We ran GGA-PBEsol on ilmenite CdSnO3 (space group R-3) (+2.4% uniaxial strain along [1-100]) and found that its electron effective mass m* is 0.16 m_0.

When orthorhombic CoNiAg2Al6 (space group Amm2, No. 38) is calculated with PET-OMat-S (machine-learned potential), the lowest zone-center optical phonon frequency (negative if imaginary) is -78.89 cm-1.

We ran GGA-PBEsol on PtNi2Ga (space group I-4m2) (at 5 GPa) and found that its average DOS within approximately ±0.2 eV of the Fermi level is 1.222 states/eV per atom and its average electron speed at the Fermi level is 2.223 10⁵ m/s.

When C6H22Br4N2Sn (space group P-1) is calculated with PET-MAD-S 1.6+D3(BJ) (machine-learned potential), the isotropic shear modulus μ (Hill approximation) is 6.31 GPa, the E_Hill is 16.08 GPa and the polycrystalline Poisson's ratio ν (Hill average) is 0.275.

We ran LDA on V7Ag (space group I4/mmm) (remark: doubtful: the average over energy may be far from the value at the Fermi level itself, and can even change the other way) and found that its average DOS within approximately ±0.2 eV of the Fermi level is 1.109 states/eV per atom.

When rhombohedral AgCN (space group R3m, No. 160) ((11-20)-plane biaxial strain: +1%) is calculated with LDA (remark: doubtful: it relaxed to a cell whose proportions differ from the given one's by over 8%), the electron effective mass m* is 0.50 m_0.

When tetragonal NiAg8 (space group I4/mmm, No. 139) (under +2.25% shear between [001] and [100]) is calculated with GGA-PBEsol, the optical reflectance for 589 nm light is 81.71 %, the optical constant n at 589 nm is 0.952, the extinction coefficient at 589 nm is 4.125, the optical constant n at 193 nm is 1.000 and the extinction coefficient at 193 nm is 1.415.

We ran r2SCAN+rVV10 on monoclinic B4N2PSb (space group Cm, No. 8) ((100)-plane biaxial strain: -3%) and found that its average DOS within approximately ±0.2 eV of the Fermi level is 0.091 states/eV per atom and its average in-plane stress (tensile positive) is -12.64 GPa.

When orthorhombic PdZn4 (space group Immm, No. 71) is calculated with PET-OMAD-S (machine-learned potential) (remark: without LO-TO splitting), the highest-frequency Γ mode without LO–TO splitting is 198 cm-1.

When monoclinic Y3Te2Se2 (space group C2/m, No. 12) is calculated with r²SCAN, the cell volume per atom is 29.8 Å^3/atom.

When tetragonal AgCdSbS4 (space group I-4, No. 82) (lattice fixed to that of AgCdPS4) is calculated with r2SCAN+D3(BJ), the electron effective mass m* is 0.30 m_0.

We ran LDA on trigonal HfSn3S6Se2 (space group P3m1, No. 156) and found that its theoretical minimum direct band gap is 0.815 eV.

When trigonal RbInBiH (space group P3m1, No. 156) (lattice fixed to that of RbGaBiH) is calculated with GGA-PBEsol, the incompressibility is 32 GPa.

We ran r²SCAN on tetragonal Np2Rh2In (space group P4/mbm, No. 127) and found that its average DOS within approximately ±0.2 eV of the Fermi level is 0.982 states/eV per atom, its spin polarisation of the electronic states near the Fermi level is 44.49 % and its maximum spin magnetic moment on a single atom is 3.569 Bohr magnetons.

We ran HSE on tetragonal FePdNi (space group I4mm, No. 107) and found that its formation energy is -0.21 eV atom⁻¹.

We ran r²SCAN on Zn3SbI3 (space group Pm) and found that its cell volume per atom is 34.2 Å^3/atom.

When hexagonal MoReS4 (space group P-6m2, No. 187) (P = 0.5 GPa) is calculated with LDA, the average DOS within approximately ±0.2 eV of the Fermi level is 0.629 states/eV per atom and the maximum spin magnetic moment on a single atom is 0.000 Bohr magnetons.

When InGaSb2 (space group R-3m) is calculated with LDA, the incompressibility is 63 GPa.

We ran WC on tetragonal FeGaAl (space group I4mm, No. 107) and found that its incompressibility is 158 GPa.

When monoclinic ZrTiTe4 (space group P2/m, No. 10) (under uniaxial strain of +1% in the [001] direction) is calculated with r2SCAN+D3(BJ), the unit cell dimension a is 6.582 Å, the b-axis lattice constant is 3.880 Å, the unit-cell edge length c is 6.805 Å, the density ρ is 6.207 g cm⁻³, the average distance from each atom to its closest neighbor is 2.809 Å and the shortest Ti–neighbor distance in the first coordination shell is 2.787 Å. In the lab, ZrTiTe4 (P2/m) shows c = 6.55 Å (X-ray diffraction, on the paper's own axes).

When tetragonal Mg3La4Ge (space group P4/mmm, No. 123) is calculated with PET-OMAD-S (machine-learned potential), the lowest zone-center optical phonon frequency (negative if imaginary) is 46.04 cm-1.

When tetragonal CuPS3 (space group P4_2/mnm, No. 136) is calculated with r²SCAN, the electron effective mass m* is 2.05 m_0.

We ran PET-MAD-S 1.6 (machine-learned potential) on rhombohedral In2Ga3N5 (space group R3m, No. 160) and found that its formation energy is -0.37 eV atom⁻¹.

We ran r²SCAN on monoclinic CoPd3GeSi3 (space group Pm, No. 6) and found that its ⟨d⟩ from the Pd site to its 10 NNs is 2.659 Å.

We ran mTASK on monoclinic C32H16O6 (space group P2_1/c, No. 14) (P = 2 GPa) and found that its theoretical E_gap is 1.18 eV.

When orthorhombic Ti4MoGeSi2 (space group Imm2, No. 44) ((001)-plane biaxial strain: -2.4%) is calculated with r²SCAN, the maximum first-shell bond length around silicon is 2.889 Å and the εzz (z normal to the (001) plane) is 2.639 %.

We ran r²SCAN on tetragonal TaNb7 (space group I4/mmm, No. 139) and found that its incompressibility is 179 GPa.

We ran r2SCAN+D4 on hexagonal SiO2 (space group P6_322, No. 182) and found that its electron effective mass m* is 0.57 m_0. Experiment gives SiO2 (amorphous) an electron mass of 0.5 m_e (film, tunnelling effective mass, thermally grown thin oxide, Fowler-Nordheim tunnelling).

We ran r²SCAN on tetragonal Ni3Ga (space group I4/mmm, No. 139) (under uniaxial strain of -1.5% in the [110] direction) and found that its cell volume per atom is 11.0 Å^3/atom.

When trigonal LaLiCdAs2 (space group P3m1, No. 156) ((0001)-plane biaxial strain: +1.5%) is calculated with SCAN, the theoretical minimum direct band gap is 1.165 eV.

When orthorhombic Ti3MoSi4 (space group Pmmm, No. 47) ((001)-plane biaxial strain: -1.5%) is calculated with r²SCAN, the maximum first-shell bond length around titanium is 2.875 Å and the εzz (z normal to the (001) plane) is 1.557 %.

When Mo3Rh2Ni (space group P-6m2) is calculated with r²SCAN, the average DOS within approximately ±0.2 eV of the Fermi level is 0.928 states/eV per atom, the isotropic shear modulus μ (Hill approximation) is 76.23 GPa, the E_Hill is 208.8 GPa, the stiffness matrix element C11 is 347.4 GPa, the stiffness matrix element C12 is 271.8 GPa and the stiffness matrix element C13 is 173.4 GPa.